Crystal, Symmetry, Case, Method, Computed band gap [eV], measured
CdGeSeTe, R3m, lattice parameters set to CdSnSeTe values, r2SCAN, 0.4, -
zinc-blende AlP, F-43m, "+3% biaxial strain in the (111) plane, other dimensions held", HSE06@PBE, 2.2, unstrained AlP (F-43m): band gap 2.45 eV (300 K)
Pb₃Si₃C₂, P3m1, -, PW91, 0.0, -
Hf3Zr2S3Se7, P3m1, -, rVV10, 0.3, -
Mo₃ReS₈, P-6m2, -, optB86b-vdW, 0.0, -
cubic perovskite PbSnO3, Pm-3m, -, GW (G0W0@PBE), 2.1, "PbSnO3 (Fd-3m): band gap 2.8 eV (powder, UV-vis diffuse reflectance)"
GeSi2N4, P21/m, -0.5% uniaxial strain along [001], HSE06@PBE, 5.0, -
FeB-type TiSi, Pnma, +2.25% biaxial strain in the (001) plane, revPBE, 0.0, "unstrained TiSi (Pnma): band gap 0 eV (metallic, no gap)"
vaterite calcium carbonate (Ama2 model), -, (001) plane strained biaxially by +2%, HSE06@PBE, 6.7, -
ZrO2, P42/nmc, +1% biaxial strain in the (110) plane, HSE06@PBE, 6.1, "unstrained ZrO2 (tetragonal, P42/nmc): band gap 5.8 eV"
ordered Ga₀.₅Al₀.₅N, P3m1, -, PBEsol, 2.7, -
omeiite (OsAs₂), Pnnm, -, PBE, 0.6, "optical gap 0.9 eV (298 K, diffuse reflectance)"
ZrTiGe₄O₁₂, C2, -, PBE, 3.3, -
KLiTa₂O₆, R3, -, AM05, 2.7, -
cesium fluorosilicate (Cs₂SiF₆), Fm-3m, -, HSE06, 9.4, -
Sc₂SSeTe, R3m, -, LDA, 0.8, -